Calculated properties

Crystal  Space group  Case  observed  Theory  Remark  Calculated band gap [eV]
Ba2AlTaO6 (barium aluminum tantalum oxide)  Fm-3m  -  -  HSE06@PBE  -  5.44
SrPbTi2O6 (strontium lead titanium oxide)  I-42m  -  Pb0.5Sr0.5TiO3 (alloy): optical gap = 3.55 eV (film)  RPBE  doubtful  1.83
ordered Mg0.25Cd0.75O  P3m1  -  -  HSE06 hybrid DFT  -  1.47
RuIr3Si8 (ruthenium iridium silicide)  Cmmm  -  -  DFT (PBE)  -  0.00
antifluorite K2PtBr6  -  (111) facet, slab thickness = 11.5 Å  -  PW91  -  1.31
chalcopyrite AgInSe2  -  (110) facet, slab thickness = 10.9 Å  bulk AgInSe2 (I-42d): band gap = 1.2 eV (powder, optical band gap)  HSEsol  -  1.80
K6ZnSe4 (potassium zinc selenide)  P63mc  -  -  DFT (PBEsol)  -  1.75
MoNbAs2 (molybdenum niobium arsenide)  P-3m1  -  -  DFT (PBEsol)  -  0.00
BaMnCoAs2 (barium manganese cobalt arsenide)  I-4m2  -  -  DFT (PBE)  doubtful  0.00
HfSnS4 (hafnium tin sulfide)  C2/m  free-standing 2D crystal, 2 layers thick  -  DFT (PBE)  -  0.24
MoB-type WB  -  (110) facet, slab thickness = 4.4 Å  bulk WB (I41/amd): band gap = 0 eV (a metal, no gap)  rev-vdW-DF2  -  0.00
TaMoSe4 (tantalum molybdenum selenide)  Cm  free-standing 2D crystal, 4 layers thick  -  DFT-LDA  -  0.00
In2TaSbO8  Cm  -  -  HSE06@PBE  -  2.97
Sc2TaNbO8 (scandium tantalum niobium oxide)  P1  -  -  GW (G0W0@PBE)  -  4.15
SnSeS  P1  free-standing 2D crystal, 1-layer slab  SnSeS (alloy, P-3m1): band gap = 1.59 eV (nanostructure, diffuse reflectance)  HSE06@PBE  -  1.78
ordered HfTe0.5Se1.5  P-3m1  free-standing 2D crystal, 2 layers thick  -  r2SCAN+rVV10  -  0.15
NaH4AsO5  P21/m  -  -  DFT (PBE)  -  4.06
trigonal Te  P3121  (0001) surface, 6.0 Å film  bulk Te (P3121): band gap = 0.34 eV (direct)  PBE+D3(BJ)  -  0.45
SrCd2P2 (strontium cadmium phosphide)  -  thin (0001)-oriented layer, roughly 15 angstroms thick, using the ordered phase's crystallographic axes, outermost cadmium atoms replaced by zinc  -  HSE06@PBE  -  1.16
TiVSi4 (titanium vanadium silicide)  Pm  -  -  DFT (PBE)  -  0.00
B20 RuGe  P213  (001) facet, slab thickness = 7.2 Å  bulk RuGe (B20 cubic, P213): band gap = 0.15 eV (ceramic, electrical resistivity)  HSE06 hybrid DFT  -  0.00
ordered Ga0.5Al0.5N  Pmc21  (010) facet, slab thickness = 10.9 Å  -  PBE0@PBE  -  4.26
MnCo2 intermetallic  P-3m1  -  -  DFT (PBE)  -  0.00
LiCrRu2  Fm-3m  (110) surface, 10.3 Å film  -  DFT-LDA  doubtful  0.00